lutetium oxide (LuO2) in C2/m by r2SCAN+D4 -> volume per atom 12 Å³/atom
CdZn2CuTi3Si2 in Amm2 by DFT-r2SCAN -> volume per atom 15 Å³/atom
ordered Mg1.5Zn1.5PdAu2 in Imm2 by DFT-r2SCAN -> volume per atom 16 Å³/atom
TaMo3 in Immm by DFT-HSE06 -> volume per atom 16 Å³/atom
zirconium ruthenium germanide (Zr2RuGe2) in P4/mbm by DFT-PBEsol -> volume per atom 17 Å³/atom
W5Ir4Ni intermetallic in P4/mmm by PET-OMat-S (machine-learned potential) -> volume per atom 15 Å³/atom
Hf2PdAu3 in P4mm by optPBE-vdW -> volume per atom 18 Å³/atom
V6IrAu intermetallic in Pm-3 by PET-OMat-S (machine-learned potential) -> volume per atom 14 Å³/atom
strontium tungsten sulfide (SrW6S8) in R-3 by MACE-MPA-0 (machine-learned potential) -> volume per atom 19 Å³/atom
Mg2Cd4Se5Te in Cm by PET-OMAD-S (machine-learned potential) -> volume per atom 29 Å³/atom
Sn2TaS4Se2 in C2/m by r2SCAN+D3(BJ) -> volume per atom 23 Å³/atom
V2MoAl in Ama2 by DFT-r2SCAN -> volume per atom 14 Å³/atom
RuPS in P2_1/c by DFT-r2SCAN -> volume per atom 15 Å³/atom
CdGeN2 in Pna21 by PET-OMat-S (machine-learned potential) -> volume per atom 14 Å³/atom
Pd5Al2 in C2/c by PET-MAD-S 1.6 (machine-learned potential) -> volume per atom 15 Å³/atom
ordered CsK0.5Rb0.5TeSe2 in Cm by DFT-PBEsol -> volume per atom 35 Å³/atom
Hg3CdSe2Te2 in Cm by DFT-r2SCAN -> volume per atom 32 Å³/atom
BaSiGe in Amm2 by DFT-PBEsol -> volume per atom 26 Å³/atom
scandium sulfide (Sc2S3) in C2/c by SevenNet-0 (machine-learned potential) -> volume per atom 21 Å³/atom
ZnHg2STe2 in P3m1 by DFT-PBEsol -> volume per atom 29 Å³/atom
ordered In0.5Al0.5S in C2/m by DFT-PBEsol -> volume per atom 25 Å³/atom
TiPtPd2 intermetallic in P4/mmm by EAM (force field) -> volume per atom 16 Å³/atom
cesium copper arsenide (Cs2CuAs) in Cmcm by DFT-PBEsol -> volume per atom 33 Å³/atom
SnLa2PbO6 in R3 by MACE-MPA-0+D3(BJ) (machine-learned potential) -> volume per atom 16 Å³/atom
cadmium lead oxide (CdPbO3) in R-3 by MACE-MPA-0 (machine-learned potential) -> volume per atom 15 Å³/atom
Ga2NP in P1 by DFT-PBEsol (remark: doubtful: it relaxed to a cell whose proportions differ from the given one's by over 8%) -> volume per atom 15 Å³/atom
Hf2SiAsTe2 in P-4m2 by rVV10 -> volume per atom 24 Å³/atom
CuS2C2O6F6 in P-1 by r2SCAN+D3(BJ) -> volume per atom 12 Å³/atom; vs lab value: volume = 13.02 Å³/atom (diffraction)
Pt2CuIn4 intermetallic in R-3m by DFT-r2SCAN -> volume per atom 21 Å³/atom
ordered In0.25Al0.75As0.25Sb0.75 in Pm by SevenNet-0 (machine-learned potential) -> volume per atom 30 Å³/atom
Pb8S2Te5Se in P2/m by PET-OMAD-S (machine-learned potential) -> volume per atom 31 Å³/atom
GeGaSbSe in P3m1 by optB86b-vdW (remark: doubtful: it relaxed to a cell whose proportions differ from the given one's by over 8%) -> volume per atom 27 Å³/atom